{"compound": "cubic Zn3Bi2", "space_group": "Pn-3m", "method": "LDA", "volume [Å³/atom]": 25.5}
{"compound": "orthorhombic Pb3ZrHf2O9", "space_group": "Pmm2", "method": "r²SCAN", "volume [Å³/atom]": 14.4}
{"compound": "orthorhombic MgCuP", "space_group": "Pnma", "method": "LDA", "volume [Å³/atom]": 14.2}
{"compound": "orthorhombic RhIrO4", "space_group": "Pmn2_1", "system": "+0.75% uniaxial strain along [100]", "method": "MACE-MPA-0 (machine-learned potential)", "volume [Å³/atom]": 11.0}
{"compound": "rhombohedral CdZnS2", "space_group": "R3m", "method": "GGA-PBEsol", "volume [Å³/atom]": 21.9}
{"compound": "trigonal ScGe2SbTe5", "space_group": "P3m1", "system": "+1% biaxial strain in the (0001) plane", "method": "rev-vdW-DF2", "volume [Å³/atom]": 29.5}
{"compound": "orthorhombic Pb3SO6", "space_group": "Cmcm", "method": "LDA", "volume [Å³/atom]": 17.1, "experiment": "Pb3SO6 (P21/m): volume 16.23 Å³/atom (diffraction)"}
{"compound": "TaNbP2", "space_group": "Pmm2", "system": "+0.5% uniaxial strain along [100]", "method": "LDA", "volume [Å³/atom]": 15.5}
{"compound": "SnF2", "space_group": "P41212", "system": "-1.6% uniaxial strain along [100]", "method": "PET-OMat-S (machine-learned potential)", "volume [Å³/atom]": 19.3, "experiment": "unstrained SnF2 (P212121): volume 18.11 Å³/atom (diffraction)"}
{"compound": "trigonal Mg5ZnO6", "space_group": "P31m", "system": "at 20 GPa", "method": "r2SCAN+D3(BJ)", "volume [Å³/atom]": 9.8}
{"compound": "rhombohedral LiTbMn6O8", "space_group": "R3", "method": "PBE+U", "volume [Å³/atom]": 12.3}
{"compound": "cubic Li2CuBi", "space_group": "Fm-3m", "system": "at 8 GPa", "method": "GGA-PBEsol", "volume [Å³/atom]": 14.6}
{"compound": "α-bismuth triborate", "method": "GGA-PBEsol", "volume [Å³/atom]": 11.6, "experiment": "volume 11.13 Å³/atom (diffraction)"}
{"compound": "hexagonal Au2SnBi", "space_group": "P-6m2", "method": "MACE-MPA-0 (machine-learned potential)", "volume [Å³/atom]": 25.2}
{"compound": "trigonal Sc3In2AlN6", "space_group": "P3m1", "method": "PET-OMAD-S (machine-learned potential)", "volume [Å³/atom]": 11.1}
{"compound": "wurtzite CdSe", "space_group": "P63mc", "method": "r2SCAN+rVV10", "volume [Å³/atom]": 28.5, "experiment": "volume 28.05 Å³/atom (diffraction)"}